Computed values

CsK2Au3Sb2 in R-3m; r²SCAN+rVV10; net moment 0.00 μB/atom
LiCaP in Pnma; LAK; volume 19.0 Å³/atom
PbPtCs in F-43m; r2SCAN; net moment 0.00 μB/atom
Be₃Eu₃Si₂As in P-6m2; r²SCAN+rVV10; density 5.86 g/cm³; cohesive energy 4.14 eV/atom; states at Fermi level 0.60 per eV per atom
EuKO₂ in R-3m; r2SCAN; theoretical least direct gap 0.57 eV
LaTe (lanthanum monotelluride) in P6₃/mmc; r2SCAN; bulk modulus 55 GPa; vs expt.: LaTe (Fm-3m): bulk modulus 60.6 GPa
NaFeF₃ (sodium iron trifluoride) in Pnma; r²SCAN+U; largest atomic moment 3.44 μB; magnetisation 0.00 T; lead of parallel spins over the best other order -25 meV per magnetic atom; vs expt.: ordered moment 4.246 μB (for Fe, 2 K, neutron powder diffraction)
Nb₂Zr₃Si₃C in P6₃/mcm; PBE; density 6.36 g/cm³; energy above competing phases -52 meV/atom; cohesive energy 6.89 eV/atom; states at Fermi level 0.22 per eV per atom